{"compound": "TaMoCN", "space_group": "Imm2", "method": "PBEsol", "mean atomic volume [A^3/atom]": 10.4}
{"compound": "In3Ga4P6As", "space_group": "R3m", "system": "+3% biaxial strain in the (0001) plane", "method": "HSE06", "mean atomic volume [A^3/atom]": 24.1}
{"compound": "wurtzite AlP", "system": "(0001) biaxial strain, ε = +1.6%", "method": "AM05", "mean atomic volume [A^3/atom]": 20.9}
{"compound": "magnesium carbide Mg2C3", "space_group": "C2/m", "system": "+3.6% strain applied along the [001] axis", "method": "PBEsol", "mean atomic volume [A^3/atom]": 10.9}
{"compound": "NaZr2PTe2", "space_group": "R-3m", "method": "HSE06", "mean atomic volume [A^3/atom]": 24.0}
{"compound": "intermetallic HgTaPd", "space_group": "P4/nmm", "method": "HSE06", "mean atomic volume [A^3/atom]": 18.4}
{"compound": "intermetallic SrPt4Ag", "space_group": "F-43m", "method": "PBEsol", "mean atomic volume [A^3/atom]": 18.1}
{"compound": "LiCdPO4", "space_group": "I-4", "experiment": "LiCdPO4 (Pna21): volume 11.54 Å³/atom (diffraction)", "method": "PBEsol", "mean atomic volume [A^3/atom]": 13.2}
{"compound": "orthorhombic tridymite (SiO2)", "space_group": "C222_1", "system": "(100) biaxial strain, ε = +2%", "experiment": "unstrained SiO2 (C2221): volume 15.08 Å³/atom (diffraction)", "method": "non-SCC DFTB (tight binding)", "mean atomic volume [A^3/atom]": 14.6}
{"compound": "Cd2ZnSeTe2", "space_group": "Imm2", "method": "r2SCAN", "mean atomic volume [A^3/atom]": 30.7}
{"compound": "AlBAsSb", "space_group": "Pmm2", "system": "+1% biaxial strain in the (001) plane", "method": "PET-MAD-S 1.6 (machine-learned potential)", "mean atomic volume [A^3/atom]": 20.9}
{"compound": "intermetallic Mo2WRh5", "space_group": "Amm2", "method": "r2SCAN+SOC", "mean atomic volume [A^3/atom]": 14.3}